Computed values

Within HSE, monoclinic ScTi3Sn7SbO16 (space group P2/m, no. 10) is found to have a calculated band-gap energy of 1.90 eV.
Within r²SCAN, rhombohedral Ag8MgAl7O16 (space group R-3m, no. 166) is found to have a formation energy from the elements of -2.09 eV/atom.
orthorhombic Al2SbAs (space group Pmm2, no. 25) was studied in r²SCAN+rVV10, where its formation energy from the elements equals -0.39 eV/atom.
Within a hybrid's calculation of manganese's light (HSE06 ΔSCF on r²SCAN+U's structure, scaled to measurement), LiCdAlF6 (space group P-6c2) is found to have a luminescence energy of divalent manganese of 2.46 eV.